Calculations on Sc2Pt4ZnCd (Cmmm) with HSE06 yield a formation enthalpy of -1.1 eV atom⁻¹.
Calculations on As$_2$Ga$_2$InP (P3m1) with HSE06 (remark: doubtful: it includes the strain energy of another functional's geometry) yield a formation enthalpy of -0.4 eV atom⁻¹.
With PBEsol, we obtain for Hf$_2$OZr$_2$ (P$\bar{3}$m1) a formation enthalpy of -1.0 eV atom⁻¹.
Calculations on H$_2$LiN (P$\bar{4}$2$_1$m) with RPA@r2SCAN yield a formation enthalpy of -0.5 eV atom⁻¹. In experiments on H2LiN (I-4), the formation enthalpy is -0.4651 eV/atom (powder, 298.15 K, National Bureau of Standards selected thermochemical value).